Simulation summary

Cs3Na2Ti8O18 in C2/m by r2SCAN (remark: the magnetic order is undecided) → net moment 0.0 μB/atom
SrPb2NdGaTi3O12 in P21 by r2SCAN → energy of formation -2.9 eV/atom
YScGa4 in Imm2, (001)-oriented surface by r2SCAN → surface energy 1.2 J/m2
iron aluminate in I41/amd by r2SCAN+U → shear modulus 86 GPa, Young's modulus 227 GPa; vs experimental value: FeAl2O4 (Fd-3m): shear modulus = 84.5 GPa (single crystal, MHz ultrasonics)
La8FeGa3V4O24 in P-1 by HSE06 → density 6.80 g/cm³, energy above competing phases 10 meV/atom
PbCu23GeAs7S32 in Cm by r2SCAN → volume 19 Å³/atom
TiVCo2SnBi in P-4m2, (211)-oriented surface, NSP calculation by r2SCAN (remark: may be polar) → surface energy 1.9 J/m2
Tc3Ge2As in P212121 by r2SCAN+rVV10 → bulk modulus 202 GPa
LiGaNb2Se4Cl3 in R3 by optB86b-vdW → energy of formation -1.1 eV/atom
2H-molybdenum disulphide by rev-vdW-DF2 → density 4.95 g/cm³, energy above competing phases -291 meV/atom; vs experimental value: density = 5.024 g/cm³
YbY2HfSe6 in R3 by r2SCAN → volume 28 Å³/atom
Ca2Ti3Ge4 in P21/c by r2SCAN → largest atomic moment 0.60 μB, magnetisation 0.14 T, size of the spin polarisation at Fermi level 47 %, lead of parallel spins over the best other order 10.2 meV per magnetic atom